DFT results

Crystal & Symmetry & experiment & Method & Remark & Result \\
\hline
Au₁₁Sr₃ & Immm & - & r2SCAN & - & net magnetic moment 0.00 μB/atom \\
Aurivillius-phase strontium bismuth niobate & Cmc2₁ & volume 13.53 Å³/atom (diffraction) & HSEsol & - & volume 13.5 Å³/atom \\
Al₃YCl₁₂ (101̄2) surface & P3₁12 & - & r2SCAN+rVV10 & perhaps lowered by a distortion & surface energy 0.17 J/m2 \\
Zr₄HfC₅ & I4/m & - & a learned potential, quasi-harmonic to first order, on a structure that the potential relaxed and DFT didn't & - & thermal expansion along c at 300 K by a learned potential 5.3 10⁻⁶/K \\